LDA+U predicts that Sr2Mn2O5 (Pbam) (spins ferromagnetic) has a largest local spin magnetic moment μ<sub>spin</sub> of 3.684 μ_B. Experimentally, Sr2Mn2O5 (Pbam) has an ordered moment of 3.44 μB (for Mn, at 20 K, by neutron diffraction, on a powder).
r2SCAN gives CsCl-type RbBr (Pm-3m) (+2.25% uniaxial strain along [110], other dimensions held) a calculated bandgap energy of 4.71 eV. In the lab, unstrained RbBr (rocksalt, Fm-3m) shows a band gap of 7.4 eV.
MACE-MPA-0 (machine-learned potential) predicts that SrCaAl2O6 (P4/mmm) (-1.5% uniaxial strain along [001]) has a mean atomic volume of 11.1 Å³/atom.
PET-MAD-S 1.6 (machine-learned potential) predicts that Cu2MgSnS4 (I-4) (+3% biaxial strain in the (001) plane) has an energy relative to the unstrained structure of 6.731 meV atom⁻¹ and an average in-plane stress (σ<sub>xx</sub> + σ<sub>yy</sub>)/2 (tensile > 0) of 1.702 GPa.
PET-MAD-S 1.6+D3(BJ) (machine-learned potential) gives Pt<sub>3</sub>S<sub>2</sub>Se<sub>4</sub> (C2/m) (-1.6% biaxial strain parallel to (001)) a mean atomic volume of 20.1 Å³/atom.
PET-OMat-S (machine-learned potential) gives Fe7Ni (C2/m) (remark: without LO-TO splitting) a maximum zone-center phonon frequency (no LO-TO splitting) of 304 1/cm.
r2SCAN gives TiVSn2S8 (C2/m) a DOS within ~0.4 eV of E<sub>F</sub> of 0.317 states/eV per atom, a spin polarization P close to the Fermi level of 63.90 % and a largest local spin magnetic moment μ<sub>spin</sub> of 1.095 μ_B.
r2SCAN predicts that AgIn4 (I4/mmm) (on the lattice of CuIn4) has a DOS within ~0.2 eV of E<sub>F</sub> of 0.394 states/eV per atom.
EAM (force field) predicts that W3Mo5 (Cmm2) (+2.4% uniaxial strain along [100]) has a mean atomic volume of 15.9 Å³/atom.
PBEsol gives Al<sub>2</sub>O<sub>3</sub> (R3m) (+1.5% biaxial strain parallel to (0001)) a mean atomic volume of 9.3 Å³/atom. Measurements on unstrained Al2O3 (R-3c) find a volume of 8.53 Å³/atom (diffraction).
PBE+U gives Sr4Fe6SbO12 (Fmm2) a lattice constant a of 13.82 Å, a lattice parameter b of 13.86 Å and a unit-cell edge length c of 10.01 Å.
PBE gives zinc blende GaAs (F-43m) (-3% biaxial strain in (001), no Poisson relaxation) a lowest Γ-point phonon frequency excluding acoustic modes (imaginary reported as negative) of 276.6 1/cm.
PBEsol predicts that HfZr3O8 (I-42m) (+1.5% uniaxial strain along [110]) has an energy relative to the unstrained structure of 1.682 meV atom⁻¹ and a uniaxial stress (tension positive) of 3.412 GPa.
r2SCAN predicts that FeNi (R-3m) has a magnetic moment per atom of 1.75 μB per atom. Measurements on Fe0.5Ni0.5 (alloy, Fm-3m) find a saturation moment per atom of 1.69 μB (experimental value quoted from Swartzendruber et al.).
optB88-vdW gives B2 W<sub>0.5</sub>Mo<sub>0.5</sub> a DOS within ~0.2 eV of E<sub>F</sub> of 0.512 states/eV per atom.
PBE+D3 gives AgGaTe2 (Ama2) a DOS within ~0.4 eV of E<sub>F</sub> of 0.182 states/eV per atom.